Benchmark for LiNbO3-type ZnTiO3 (R3c)

Lattice constant a. Calculations give 5.087 Å with HSE06, 5.076 Å with PBEsol, 5.083 Å with r²SCAN and 5.14 Å with PBE. Measurements give 5.095 Å (powder X-ray diffraction).

Lattice constant c. Calculations give 13.73 Å with PBEsol, 13.75 Å with r²SCAN, 13.73 Å with HSE06 and 13.94 Å with PBE. In the lab it is 13.718 Å (LiNbO3 type).